| Formula | Symmetry | System | Functional | Atomic volume [Å³/atom] | experiment |
|---|---|---|---|---|---|
| SbAs3N4O4 | P1 | - | HSE06 | 16.4 | - |
| tetragonal beryllium zinc mercury telluride BeZn2HgTe4 | P-42m, no. 111 | - | PET-OMat-S (machine-learned potential) | 29.4 | - |
| orthorhombic Cd2PbS2Se | Cmc21, no. 36 | - | LDA | 27.7 | - |
| orthorhombic lithium titanium oxide Li2TiO3 | Cmmm, no. 65 | - | rigid-ion Morse (force field) | 9.5 | Li2TiO3 (C2/c): volume 8.86 Å³/atom (diffraction) |
| orthorhombic ScPdAg intermetallic | Fmm2, no. 42 | - | HSEsol | 17.2 | - |
| orthorhombic CaLaAu4 intermetallic | Imm2, no. 44 | - | HSE06 | 23.5 | - |
| cubic rubidium silver rhodium fluoride Rb2AgRhF6 | Fm-3m, no. 225 | - | PBEsol | 16.1 | - |
| tetragonal AgRb2TeH | P4/mmm, no. 123 | - | PET-MAD-S 1.6 (machine-learned potential) | 29.8 | - |
| hexagonal iron gallium silicide FeGa2Si | P63/mmc, no. 194 | (0001) in-plane biaxial strain of -2.4% | r²SCAN | 13.0 | - |
| BaCaIr2Ge6 | Amm2 | at 6 GPa | HSEsol+SOC | 18.8 | - |
| Hf3TiRh2 | P4mm | -1.5% biaxial strain in the (001) plane | HSE06 | 17.5 | - |
| CdPbS2 | P4/mmm | - | HSE06 | 23.5 | - |